First-principles data

Rh3Zn2Al (Cmmm) by r2SCAN meta-GGA -> a-axis lattice constant 4.213 angstrom, unit-cell parameter b 12.63 angstrom, unit-cell parameter c 5.968 angstrom
InSc3C (R-3m, no. 166), P_C, site fraction 1/7 by r2SCAN meta-GGA -> a-axis lattice constant 6.493 angstrom, unit-cell parameter c 7.952 angstrom, average nearest-neighbor distance at the 6-coordinate dopant site 2.463 angstrom, volume change per atom 3.236 %
Nb3WV2C6 (Pm) by r2SCAN meta-GGA -> a-axis lattice constant 5.361 angstrom, unit-cell parameter b 3.086 angstrom, unit-cell parameter c 7.509 angstrom
Ni5ZrSi (P4/mmm, no. 123), Pt_Ni (12-fold site), site fraction 1/20 by r2SCAN meta-GGA -> a-axis lattice constant 3.738 angstrom, unit-cell parameter c 6.384 angstrom, average nearest-neighbor distance at the 12-coordinate dopant site 2.676 angstrom, volume change per atom 1.563 %
zinc-blende ZnS (F-43m), Se substituting for Zn, 1 in 27 by r2SCAN meta-GGA -> a-axis lattice constant 5.414 angstrom, average nearest-neighbor distance at the 4-coordinate dopant site 2.630 angstrom, volume change per atom 1.359 %
orthorhombic platinum silicide, Sn_Pt, site fraction 1/16 by r2SCAN meta-GGA -> a-axis lattice constant 5.731 angstrom, unit-cell parameter b 3.651 angstrom, unit-cell parameter c 5.943 angstrom, average nearest-neighbor distance at the 10-coordinate dopant site 2.833 angstrom, volume change per atom 3.133 %
Al4Pd3AgSr2 (P-4m2, no. 115) by r2SCAN meta-GGA (remark: doubtful: the k-mesh, or the interpolation on it, may be too coarse) -> a-axis lattice constant 4.530 angstrom, unit-cell parameter c 9.994 angstrom
Al2Bi2BaO7 (R32, no. 155), Ge_Bi, site fraction 1/8 by HSE06 hybrid DFT -> a-axis lattice constant 5.504 angstrom, unit-cell parameter c 24.28 angstrom, average nearest-neighbor distance at the 3-coordinate dopant site 1.768 angstrom, volume change per atom -0.707 %
In3Pd3Mg (R-3m, no. 166), Ag_In, site fraction 1/12 by r2SCAN meta-GGA -> a-axis lattice constant 9.085 angstrom, unit-cell parameter c 5.553 angstrom, average nearest-neighbor distance at the 6-coordinate dopant site 2.834 angstrom, volume change per atom -0.702 %
rhombohedral beta-CuCNS, Te_N, site fraction 1/13 by r2SCAN meta-GGA -> a-axis lattice constant 3.793 angstrom, unit-cell parameter c 16.62 angstrom, average distance from the dopant site to its nearest neighbor 1.902 angstrom, volume change per atom 1.754 %
Al8Pt23Sn (P4/mmm, no. 123) by r2SCAN meta-GGA -> a-axis lattice constant 7.839 angstrom, unit-cell parameter c 7.751 angstrom
Sn5O6 (P2_1/c, no. 14) by r²SCAN+rVV10 -> a-axis lattice constant 13.53 angstrom, unit-cell parameter b 4.842 angstrom, unit-cell parameter c 5.769 angstrom
NpSeO5 (P2_1/m, no. 11) by rVV10 -> a-axis lattice constant 4.266 angstrom, unit-cell parameter b 9.363 angstrom, unit-cell parameter c 5.335 angstrom, ρ 6.180 g/cm³, ⟨dNN⟩ 1.773 angstrom, β angle of the conventional unit cell 92.96 deg; vs experimental value: a = 4.25, b = 9.222, c = 5.384 Å (single crystal, 296 K, single-crystal X-ray diffraction, on the paper's own axes)
ordered Zr0.25Ti0.75V2 (P3m1, no. 156), Ta_Ti (next to 1 Ti, 12 V and 3 Zr), site fraction 1/9 by r2SCAN meta-GGA -> a-axis lattice constant 5.066 angstrom, unit-cell parameter c 8.187 angstrom, average nearest-neighbor distance at the 16-coordinate dopant site 2.987 angstrom, volume change per atom 0.177 %
Nb3MoRu2, (010) film, about 13 Å thick ({110} on the underlying cubic axes) by DFT (PBEsol) -> a-axis lattice constant 3.171 angstrom, unit-cell parameter b 4.445 angstrom, ⟨dNN⟩ 2.678 angstrom, distance between the outermost atomic planes 11.18 angstrom
K2SrBe2F8 (R-3m), Ga substituting for Be, 1 in 8 by HSE06 hybrid DFT -> a-axis lattice constant 5.556 angstrom, unit-cell parameter c 20.57 angstrom, average nearest-neighbor distance at the 4-coordinate dopant site 1.897 angstrom, volume change per atom 4.391 %
Hg2SiTe4 (I-4, no. 82), Au_Hg (site 2 of 2), site fraction 1/10 by r2SCAN meta-GGA -> a-axis lattice constant 6.106 angstrom, unit-cell parameter c 12.27 angstrom, average nearest-neighbor distance at the 4-coordinate dopant site 2.737 angstrom, volume change per atom -1.077 %
ordered Hf0.5Ti1.5CAs (P3m1, no. 156), Ta_Ti (site 1 of 3), site fraction 1/12 by r2SCAN meta-GGA -> a-axis lattice constant 3.287 angstrom, unit-cell parameter c 11.96 angstrom, average nearest-neighbor distance at the 3-coordinate dopant site 2.200 angstrom, volume change per atom 0.355 %
VTaHfSi6 (P2, no. 3), Nb_Ta, site fraction 1/4 by r2SCAN meta-GGA -> a-axis lattice constant 4.733 angstrom, unit-cell parameter b 6.553 angstrom, unit-cell parameter c 4.778 angstrom, average nearest-neighbor distance at the 10-coordinate dopant site 2.700 angstrom, volume change per atom 0.107 %
Ba2AuAg3Sn4 (C222), Cs substituting for Ba, 1 in 6 by r2SCAN meta-GGA -> a-axis lattice constant 6.833 angstrom, unit-cell parameter b 6.865 angstrom, unit-cell parameter c 11.52 angstrom, average nearest-neighbor distance at the 16-coordinate dopant site 3.766 angstrom, volume change per atom 1.146 %
W2MoSiC4 (P3m1) by r2SCAN meta-GGA -> a-axis lattice constant 3.129 angstrom, unit-cell parameter c 11.44 angstrom
MnSc2MgO6 (R-3, no. 148) by r2SCAN meta-GGA -> a-axis lattice constant 5.268 angstrom, unit-cell parameter c 13.14 angstrom
Ni2B (dinickel boride) (Fm-3m, no. 225) by r2SCAN meta-GGA -> a-axis lattice constant 4.816 angstrom, ρ 7.622 g/cm³, ⟨dNN⟩ 2.085 angstrom, smallest interatomic separation 2.085 angstrom; vs experimental value: Ni2B (I4/mcm): density = 8.03 g/cm³ (X-ray)
Rh2AgSe4 (I41/amd), Te substituting for Se, 1 in 16 by r2SCAN meta-GGA -> a-axis lattice constant 7.509 angstrom, unit-cell parameter c 10.64 angstrom, average nearest-neighbor distance at the 4-coordinate dopant site 2.628 angstrom, volume change per atom 1.285 %
In2Ni4Sr (I4/mcm, no. 140) by r2SCAN meta-GGA -> a-axis lattice constant 7.889 angstrom, unit-cell parameter c 7.815 angstrom, ρ 7.538 g/cm³, ⟨dNN⟩ 2.577 angstrom, smallest interatomic separation 2.402 angstrom
Ba2AuSn3 (Fmmm), Pt substituting for Au, 1 in 4 by r2SCAN meta-GGA -> a-axis lattice constant 9.575 angstrom, unit-cell parameter b 10.14 angstrom, unit-cell parameter c 16.60 angstrom, average nearest-neighbor distance at the 3-coordinate dopant site 2.623 angstrom, volume change per atom -0.701 %
Mg3BN3 (magnesium boron nitride) (P4/mmm, no. 123), Lu_Mg (4-fold site), site fraction 1/12 by r2SCAN meta-GGA -> a-axis lattice constant 3.153 angstrom, unit-cell parameter c 7.669 angstrom, average nearest-neighbor distance at the 4-coordinate dopant site 2.278 angstrom, volume change per atom 2.648 %
HfZr3Se6Te2 (P3m1) by r²SCAN+D3(BJ) -> a-axis lattice constant 3.826 angstrom, unit-cell parameter c 25.37 angstrom
Cu3BaO4 (Cmmm, no. 65), Te_Cu (site 2 of 2), site fraction 1/12 by r2SCAN meta-GGA -> a-axis lattice constant 5.538 angstrom, unit-cell parameter b 11.14 angstrom, unit-cell parameter c 3.948 angstrom, average nearest-neighbor distance at the 4-coordinate dopant site 1.987 angstrom, volume change per atom 1.913 %
MoNbS2Se2 (P-6m2, no. 187), W_Mo, site fraction 1/4 by r²SCAN+D3(BJ) -> a-axis lattice constant 3.320 angstrom, unit-cell parameter c 12.51 angstrom, average nearest-neighbor distance at the 6-coordinate dopant site 2.528 angstrom, volume change per atom 0.143 %
PdSe2 (palladium diselenide) (P2_1/c, no. 14), Te_Se, Te doping level: 12.5% by r²SCAN+rVV10 -> a-axis lattice constant 4.227 angstrom, unit-cell parameter b 5.780 angstrom, unit-cell parameter c 5.942 angstrom, average nearest-neighbor distance at the 3-coordinate dopant site 2.574 angstrom, volume change per atom 2.929 %
Sn2ZnNiPt2La3 (Amm2, no. 38) by r2SCAN meta-GGA -> a-axis lattice constant 4.139 angstrom, unit-cell parameter b 13.07 angstrom, unit-cell parameter c 7.529 angstrom, ρ 9.523 g/cm³, ⟨dNN⟩ 2.869 angstrom, smallest interatomic separation 2.692 angstrom